Q: What does GW (G0W0 from PBE) give for NiSi in P4/nmm, tetragonal?
A: The density of states within about 0.2 eV of the Fermi level is 0.263 states/eV per atom and the mean Fermi velocity is 5.163 10⁵ m/s.

Q: What does DFT (PBEsol) give for NbRu2 in Immm?
A: The lowest optical phonon at the zone centre (negative if imaginary) is 107.7 cm⁻¹.

Q: What does HSE12 give for TiP-type ZrAs?
A: The calculated band gap is 0.00 eV.
Experimentally, it has a band gap of 0 eV (metallic, no gap).

Task: estimate the HSE06 hybrid DFT result for ZnB2GeO6 in R-3.
Answer: calculated band gap 6.08 eV

Task: estimate the r2SCAN+D3(BJ)-ATM result for TiWS2Te2 in P3m1, trigonal.
Answer: volume 22.5 Å³ per atom

Task: estimate the HSE06 hybrid DFT result for Mg2PtO4 in Pbam, orthorhombic.
Answer: volume 10.1 Å³ per atom

Task: estimate the AM05 result for BaNbCuAs2 in I-4m2, tetragonal.
Answer: density of states within about 0.2 eV of the Fermi level 0.732 states/eV per atom

Q: What does r2SCAN+D3(BJ) give for RbAu2SbSe4 in I222, orthorhombic (at 1.5 GPa)?
A: The calculated smallest direct gap is 0.927 eV.